monoclinic ordered ZnSe0.5Te0.5 (Pm, #6), -2.25% biaxial strain in the (001) plane
functional: PBEsol
atomic volume: 24.2 Å³ per atom

hexagonal YAlN2 (P-6m2, #187)
functional: r2SCAN0
calculated direct band gap: 2.354 eV

tetragonal BaNi2GeIn (I4mm, #107)
functional: PBE
ΔE_f: -0.32 eV/atom

cubic perovskite yttrium orthoaluminate (Pm-3m, #221)
functional: PBE
a: 3.713 angstrom
mass per unit volume: 5.317 g/cm³
mean nearest-neighbor separation: 2.010 angstrom
min. NN distance for Al: 1.856 angstrom
experimental value: YAlO3 (Pnma): density = 5.37 g/cm³ (298 K, Ce-activated)

RuNiAl2 (P4/mmm), -1.6% biaxial strain in the (001) plane
functional: PBE
atomic volume: 12.7 Å³ per atom

breithauptite (NiSb) (P63/mmc)
functional: PBE
atomic volume: 17.6 Å³ per atom
experimental value: volume = 17.28 Å³/atom (diffraction)

cubic potassium bismuthide, +2% uniaxial strain along [110], other dimensions held
functional: PBE0
calculated bandgap: 1.29 eV

trigonal Ru3CoAl6 (P3m1, #156), +1% uniaxial strain along [1-100]
functional: PBEsol
average DOS within approximately ±0.2 eV of the Fermi level: 0.508 states/eV per atom
strain energy E_s: 0.780 meV/atom
uniaxial normal stress (compression negative): 1.694 GPa

tetragonal ZnSnO2 (P4mm, #99)
functional: LDA
atomic volume: 16.1 Å³ per atom

ScNbO4 (P21)
functional: MACE-MPA-0 (machine-learned potential)
atomic volume: 11.3 Å³ per atom

Mg2SnSiO6 (Cm)
functional: rigid-ion Morse (force field)
remark: doubtful: it relaxed to a cell whose proportions differ from the given one's by over 8%
atomic volume: 11.2 Å³ per atom

δ-titanium hydride (Fm-3m, #225), at 6 GPa
functional: PBE
atomic volume: 6.9 Å³ per atom
experimental value: TiH2 (Fm-3m) at ambient pressure: volume = 7.42 Å³/atom (diffraction)

rhombohedral TiSSe (R3m, #160)
functional: PBE
remark: doubtful
average DOS within approximately ±0.2 eV of the Fermi level: 0.247 states/eV per atom

Sr4CuCrO6 (Cmcm)
functional: PBE+U
a: 12.77 angstrom
lattice parameter b: 5.371 angstrom
cell length c: 10.88 angstrom

CdS (P63mc), on the lattice of CdSe
functional: PBE
remark: without LO-TO splitting
highest-frequency Γ mode without LO–TO splitting: 232 cm-1
experimental value: CdS (F-43m): highest zone-centre phonon = 246 cm⁻¹ (film, 4.1 nm, 100 K, in situ resonant Raman)

trigonal TlInN2 (P3m1, #156), +2% biaxial strain in the (10-10) plane
functional: PET-MAD-S 1.6 (machine-learned potential)
atomic volume: 16.9 Å³ per atom

trigonal ordered Sn0.2Si0.8C (P3m1, #156), -1.2% biaxial strain in the (0001) plane
functional: HSE06
calculated direct band gap: 3.129 eV

trigonal ordered Cd0.625Hg0.125Zn0.25Se (P3m1, #156), -2% uniaxial strain along [0001]
functional: PBE+D3(BJ)
calculated bandgap: 0.40 eV

monoclinic Pt2ZnCoO4 (P2/m, #10)
functional: r2SCAN
remark: doubtful: it includes the strain energy of another functional's geometry
ΔE_f: -1.01 eV/atom

trigonal Pb2SnSe2Te (P3m1, #156), at 1.5 GPa
functional: HSE06@PBE
calculated bandgap: 0.45 eV

YSc3Al2N6 (C2), +2% biaxial strain in the (001) plane
functional: PBE
longest N bond length in the first coordination shell: 2.370 angstrom
out-of-plane strain normal to (001): -0.810 %

rhombohedral AlFe3O6 (R3, #146)
functional: PBE+U
maximum local spin moment: 4.214 μB

monoclinic SnCSi2O8 (C2, #5), +3% biaxial strain in the (010) plane, other dimensions held
functional: PBE
strain energy E_s: 4.976 meV/atom
average in-plane normal stress (+ tensile, − compressive): 2.378 GPa

monoclinic ordered InAl0.5Ga0.5O3 (Cm, #8), +1.5% biaxial strain in the (001) plane
functional: PBE
remark: doubtful
harmonic average of the effective mass of holes over crystal directions: 4.965 mₑ